r2SCAN gives Cu₅Ni₂ in R3̄m (+2.4% (0001) biaxial strain, out-of-plane dimension fixed) a density of electronic states g(E) within roughly 0.2 eV on either side of the Fermi level of 0.535 states/eV per atom.
CHGNet 0.3.0 (machine-learned potential) predicts that zinc oxide (-1.2% [0001] uniaxial strain) has an energy relative to the unstrained structure of 0.648 meV/atom and a uniaxial stress σ (positive in tension) of -1.497 GPa.
PBE gives Nb₄V₂C₃ in P3̄m1 an E_form of -0.49 eV/atom.
PBEsol predicts that Si₃Ge₅ in P4̄3m has a density of 4.296 g/cm³, an average nearest-neighbor distance ⟨dNN⟩ of 2.408 angstrom, a unit cell dimension a of 5.571 angstrom and an average distance from the Ge site to its 4 nearest neighbors of 2.418 angstrom.
PBE predicts that Sn₂CSi in P3m1 has a density of 5.268 g/cm³, an average nearest-neighbor distance ⟨dNN⟩ of 2.328 angstrom, a unit cell dimension a of 3.913 angstrom, a c-axis lattice parameter of 6.599 angstrom and an average distance from the C site to its 4 nearest neighbors of 2.316 angstrom.
r2SCAN gives Ga₆Se₇ in P2₁/m (remark: doubtful: it includes the strain energy of another functional's geometry) an E_form of -0.49 eV/atom.
PBEsol gives NaSbTe₂ in R3̄m an atomic volume of 30.9 Å^3/atom.
WC gives antimony in Pm3̄m (at a pressure of 0.5 GPa) an elastic tensor component C44 of 10.84 GPa.
PET-OMAD-S (machine-learned potential) predicts that MoW₆Ta in P2/m has an E_form of -0.03 eV/atom.
PBE gives Ga₇N₄As₃ in R3m an atomic volume of 16.5 Å^3/atom.
PBEsol predicts that cubic perovskite barium ruthenate (remark: doubtful) has an atomic volume of 12.5 Å^3/atom. Measurements on BaRuO3 (R-3m) find a volume of 13.78 Å³/atom (diffraction).
PBE+D3(BJ) predicts that gamma-gallium selenide ((0001) in-plane biaxial strain of -3%) (remark: without LO-TO splitting) has a maximum zone-center phonon frequency (no LO-TO splitting) of 314 cm-1. In experiments on unstrained GaSe (γ, R3m), the highest zone-centre phonon is 307.4 cm⁻¹ (single crystal, 298 K, A1 mode, Raman scattering).
LDA predicts that SbAlO3 in P4mm (on the lattice of SbFeO3) has a calculated electronic band gap of 1.01 eV.
LDA gives Zr₂SrBaO₆ in Amm2 (-1.5% [010] uniaxial strain) an electron effective mass of 0.49 m₀.
optB88-vdW predicts that hcp silver in P6₃/mmc ((101̄0) in-plane biaxial strain of +2.4%) (remark: without LO-TO splitting) has a maximum zone-center phonon frequency (no LO-TO splitting) of 164 cm-1.
PET-OMat-S (machine-learned potential) predicts that Hg₃K₂Ge₂Te₈ in C2 has a lowest optical phonon frequency at Γ (imaginary shown as negative) of 17.36 cm-1.
PBE gives a sheet of WS2 an average nearest-neighbor distance ⟨dNN⟩ of 2.420 angstrom, a height difference Δz between the highest and lowest atoms of 3.143 angstrom, a unit cell dimension a of 3.187 angstrom and an average distance from the W site to its 6 nearest neighbors of 2.420 angstrom.
HSE06 predicts that SnMg₂Se₃ in Immm has a calculated smallest direct gap of 1.415 eV.
PBEsol gives Bi₆AlIn₅ in P4̄m2 (remark: doubtful) a density of electronic states g(E) within roughly 0.4 eV on either side of the Fermi level of 0.250 states/eV per atom.
PBE gives Cu₃BiS₃ in R3̄ ((0001) in-plane biaxial strain of +1.6%) an energy relative to the unstrained structure of 3.051 meV/atom and a mean in-plane stress (negative in compression) of 1.520 GPa.
r²SCAN+rVV10 gives InGaSSe in R3m (+1.5% uniaxial strain along [11-20]) an electron effective mass of 0.15 m₀.
PW91 predicts that zinc-blende SiGe (at a pressure of 4 GPa) has a B0 of 87 GPa.
PET-OMat-S (machine-learned potential) predicts that NiIrSi₂ in Pmn2₁ (remark: without LO-TO splitting) has a maximum zone-center phonon frequency (no LO-TO splitting) of 456 cm-1.
PBEsol gives Cd₈S₄Te₃Se in P3m1 (remark: doubtful: the gap is so narrow that the bands may be crossed or inverted) a calculated electronic band gap of 0.06 eV.